First-principles data

Task: estimate the HSE06 result for Se replacing Cl in Sn2F3Cl [P213, #198] (1 out of 4).
Answer: calculated largest eigenvalue gap in the neighborhood of the Fermi level 3.146 eV, calculated energy separation between the highest filled and lowest empty states 0.000 eV, M_tot per cell 1 Bohr magnetons and maximum site-projected spin moment 0.355 Bohr magnetons

Task: estimate the HSE12s result for CaGe3S4 [Pm].
Answer: calculated largest eigenvalue gap in the neighborhood of the Fermi level 1.015 eV and calculated energy separation between the highest filled and lowest empty states 1.015 eV

Task: estimate the HSE06 result for Au replacing Si in magnesium orthosilicate [Cmc21, #36] (1 out of 10).
Answer: calculated largest eigenvalue gap in the neighborhood of the Fermi level 2.652 eV, calculated energy separation between the highest filled and lowest empty states 2.152 eV, M_tot per cell 1 Bohr magnetons and maximum site-projected spin moment 0.414 Bohr magnetons
When undoped Mg2SiO4 (forsterite, Pnma) is measured, the band gap is 8.8 eV.

Q: What does HSE06 give for a two-dimensional crystal of GaAlSe3?
A: The calculated largest eigenvalue gap in the neighborhood of the Fermi level is 2.751 eV and the calculated energy separation between the highest filled and lowest empty states is 2.751 eV.

Q: What does DD-RSH-CAM+SOC give for a neutral O interstitial in SnS [P21/m] (32-atom cell)?
A: The calculated largest eigenvalue gap in the neighborhood of the Fermi level is 0.865 eV and the calculated energy separation between the highest filled and lowest empty states is 0.865 eV.
As measured, undoped SnS (Pnma) has a band gap of 1.01 eV (powder, diffuse reflectance spectroscopy).

Task: estimate the DD-RSH-CAM result for C3Se2Cl4 [P21/m, #11].
Answer: calculated largest eigenvalue gap in the neighborhood of the Fermi level 3.448 eV and calculated energy separation between the highest filled and lowest empty states 3.448 eV

Q: What does QSGW give for wurtzite-derived Zn2PN3?
A: The calculated largest eigenvalue gap in the neighborhood of the Fermi level is 4.970 eV and the calculated energy separation between the highest filled and lowest empty states is 4.970 eV.
As measured, Zn2PN3 (Cmc21) has a band gap of 3.7 eV (powder, diffuse reflectance).

Q: What does M06-SX give for As substituting for Sb in Cs2TlSb [Imm2] (1 in 9) (remark: doubtful)?
A: The calculated largest eigenvalue gap in the neighborhood of the Fermi level is 0.516 eV and the calculated energy separation between the highest filled and lowest empty states is 0.516 eV.